Calculations on Pt2PdNiSi4 (space group Pm) with PBEsol yield a N(E) within ~0.2 eV of E_F of 0.278 states/eV per atom.

With PBE, we obtain for LuTaO4 (space group P2/c) a V/N of 12.6 Å³/atom. In the lab, it shows a volume of 11.92 Å³/atom (diffraction).

Calculations on ordered Mg₀.₇₅Zn₀.₂₅O (space group Pmmm, #47) (-3% strain along [100], no Poisson relaxation) with PET-MAD-S 1.6 (machine-learned potential) yield a total energy per atom referenced to zero strain of 9.470 meV per atom and a longitudinal stress in uniaxial tension (+) or compression (−) of -11.12 GPa.

Calculations on Ba₂NF (space group P-3m1, #164) with PET-MAD-S 1.6 (machine-learned potential) yield a V/N of 22.4 Å³/atom.

With PBEsol, we obtain for SnWO₅ (space group Amm2, #38) a V/N of 14.0 Å³/atom.

Calculations on lithium orthotitanate (space group Cmcm, #63) (uniaxial strain ε = +1% along [001]) with PBE yield an a-axis lattice constant of 7.944 Å, a b lattice parameter of 7.424 Å, a unit cell dimension c of 6.234 Å, a density ρ of 2.523 g/cm3, an average nearest-neighbor distance ⟨d_NN⟩ of 1.896 Å and a distance from titanium to the closest atom in its first coordination shell of 1.837 Å.

Calculations on rock-salt lead sulfide with B3LYP yield a computed energy gap of 1.57 eV. Measurements on it find a band gap of 0.41 eV (cubic, 298 K).

Calculations on ordered HgSe₀.₅Te₀.₅ (space group P2, #3) with PBEsol yield a mean distance between the mercury site and the 4 closest atoms of 2.848 Å.

Calculations on a sheet of BiSbSe3 (-1% uniaxial strain along a shortest lattice vector) with PBEsol yield a computed energy gap of 0.61 eV.

With PBE, we obtain for TiGe₃ (space group Pm-3n, #223) a formation energy of 0.02 eV per atom.

With PBEsol, we obtain for GST124 (space group R-3m, #166) ((10-10)-plane biaxial strain: +1.5%) an out-of-plane strain ε_⊥ for the (10-10) orientation of -1.801 %.

Calculations on sodium hydrosulfide (space group R3m, #160) with TPSS (remark: doubtful: it includes the strain energy of another functional's geometry) yield a formation energy of -0.69 eV per atom. Measurements on NaSH (II, R-3m) find a formation enthalpy of -56.5 kcal/mol.

Calculations on Ca₃PI₃ (space group Pm-3m, #221) with PBEsol+D3(BJ) yield a computed minimum direct band gap of 1.283 eV.

With SevenNet-0+D3(BJ) (machine-learned potential), we obtain for ordered In₀.₅Ga₀.₅Te (space group P-6m2, #187) a VRH shear modulus G of 8.59 GPa, an E_VRH of 23.13 GPa, an elastic tensor component C11 of 51.56 GPa, an elastic tensor component C12 of 22.78 GPa, an elastic tensor component C13 of 12.34 GPa and an elastic tensor component C33 of 36.10 GPa.

Calculations on Li₈S₃O (space group Pm-3m, #221) with HSE06@PBE yield a computed energy gap of 4.06 eV.

With rev-vdW-DF2, we obtain for BiTaTe₄ (space group P-6m2, #187) a V/N of 30.0 Å³/atom.

Calculations on ordered Cd₀.₅Zn₀.₅S₀.₅Se₀.₅ (space group P3m1, #156) (under biaxial strain of +2% in the (0001) plane, other dimensions fixed) with PBEsol+U yield a total energy per atom referenced to zero strain of 6.909 meV per atom and a mean in-plane stress σ_∥ (positive = tensile) of 2.360 GPa.

Calculations on K₅AgSe₃ (space group P-62m, #189) with PET-MAD-S 1.6 (machine-learned potential) yield a lowest ω_opt(Γ) (< 0 if imaginary) of 34.06 1/cm.

With PBE, we obtain for D022 TaPd₃ a N(E) within ~0.2 eV of E_F of 0.357 states/eV per atom and an average band velocity magnitude at E_F of 5.334 10⁵ m/s.

Calculations on W₂MoSi₆ (space group C222, #21) with PBEsol yield an a-axis lattice constant of 4.576 Å, a b lattice parameter of 7.934 Å, a unit cell dimension c of 6.593 Å, a density ρ of 8.771 g/cm3, an average nearest-neighbor distance ⟨d_NN⟩ of 2.556 Å and a distance from tungsten to the closest atom in its first coordination shell of 2.571 Å.

With LDA, we obtain for TiMo₃CN₃ (space group P3m1, #156) (strained +3.38% in shear between [1-100] and [0001]) a N(E) within ~0.2 eV of E_F of 0.304 states/eV per atom, a total energy per atom referenced to zero strain of 9.135 meV per atom and a shearing stress (τ) of 8.876 GPa.

With PBEsol, we obtain for CdBe₄S₅ (space group R3m, #160) a formation energy of -0.91 eV per atom.

Calculations on Ba₂ZrMoO₆ (space group Fm-3m, #225) (uniaxial strain ε = -2.4% along [111]) with PBEsol yield a N(E) within ~0.2 eV of E_F of 0.372 states/eV per atom, a spin polarisation in the vicinity of the Fermi level of 20.32 %, a total energy per atom referenced to zero strain of 5.621 meV per atom and a longitudinal stress in uniaxial tension (+) or compression (−) of -5.236 GPa.

Calculations on Zr₉W₃MoCo (space group P6₃/mmc, #194) with PBE yield an a-axis lattice constant of 8.803 Å and a unit cell dimension c of 8.457 Å.

Calculations on Pt2GeSi (space group P21/m) with revTPSS yield a N(E) within ~0.2 eV of E_F of 0.261 states/eV per atom.

Calculations on Sr₃NbTi₂O₉ (space group P4/mmm, #123) ((001)-plane biaxial strain: -3%) with PBE yield a total energy per atom referenced to zero strain of 28.68 meV per atom and a mean in-plane stress σ_∥ (positive = tensile) of -12.71 GPa.

Calculations on ordered Mg₀.₅Cd₀.₅Sc₂O₄ (space group F-43m, #216) with PBEsol yield a density ρ of 4.242 g/cm3, an average nearest-neighbor distance ⟨d_NN⟩ of 2.085 Å, an a-axis lattice constant of 8.862 Å and a mean distance between the scandium site and the 6 closest atoms of 2.112 Å.

With HSE06@PBE, we obtain for diphosphorus trisulfide (space group Pnma, #62) a computed minimum direct band gap of 1.355 eV.

With BLYP, we obtain for Cu₂ScN₂I (space group I-4m2, #119) a N(E) within ~0.2 eV of E_F of 0.322 states/eV per atom, a VRH shear modulus G of 27.88 GPa, an E_VRH of 76.60 GPa, an elastic tensor component C11 of 148.4 GPa, an elastic tensor component C12 of 124.1 GPa and an elastic tensor component C13 of 59.65 GPa.

Calculations on Dy₇Co₃B₈ (space group P6/mmm, #191) with PBE yield an a-axis lattice constant of 9.018 Å and a unit cell dimension c of 3.739 Å.

Calculations on beta-sodium disulfide (space group P6₃/mmc, #194) ((0001)-plane biaxial strain: +1%) with PBEsol yield a lowest ω_opt(Γ) (< 0 if imaginary) of 66.03 1/cm.

Calculations on Na2TaNbO6 (space group R3) with MACE-MPA-0 (machine-learned potential) yield an elastic tensor component C44 of 47.41 GPa, a VRH Poisson's ratio of 0.278, a longitudinal sound speed in the polycrystalline material of 5.805 km/s, an aggregate shear-wave velocity V_S of 3.219 km/s and a Debye temperature derived from elastic moduli of 461.1 K.